Calculated properties

| crystal | symmetry | measured | functional | enthalpy of formation [eV per atom] |
|---|---|---|---|---|
| chalcopyrite AgGaS$_2$ | I-42d, #122 | formation enthalpy -302.8 kJ/mol (298 K, EMF) | rSCAN | -0.6 |
| MgCu$_2$InGaS$_5$ | Cm, #8 | - | r²SCAN | -0.9 |
| SrMgAu2Al2 | P-3m1 | - | SevenNet-0 (machine-learned potential) | -0.6 |
| WSe$_2$ | P6$_3$mc, #186 | WSe2 (P63/mmc): formation enthalpy -185.3 kJ/mol (298 K) | DFT-LDA | -0.6 |
| ScZrPd$_4$Ga$_2$ | P-6m2, #187 | - | GGA-PBEsol | -0.8 |
| W$_3$Mo$_3$Al$_2$ | Pmm2, #25 | - | GGA-PBEsol | -0.2 |
| TaGa$_2$Al | I-4m2, #119 | - | SevenNet-l3i5 (machine-learned potential) | -0.3 |
| Zr$_3$HfN$_2$ | Amm2, #38 | - | r²SCAN | -1.4 |
| Ba$_4$SbAs | P4/mmm, #123 | - | r2SCAN+SOC | -1.1 |
| Bi3S3O2 | I4/mmm | - | r2SCAN+D3(BJ) | -0.9 |
| Au2AgPd3In2 | C222 | - | HSE | -0.4 |
| Sc3Pd2Au | P4/mmm | - | HSE | -1.0 |
| Pt$_4$I$_3$Br$_5$ | P1, #1 | - | GGA-PBEsol | -0.3 |
| ZrRuFeSi | F-43m, #216 | - | r2SCAN+rVV10 | -0.5 |
| Sr$_3$CaGa$_2$ | P4/mmm, #123 | - | BEEF-vdW | -0.3 |
| HfZrTi$_2$S$_8$ | P3m1, #156 | - | rVV10 | -1.5 |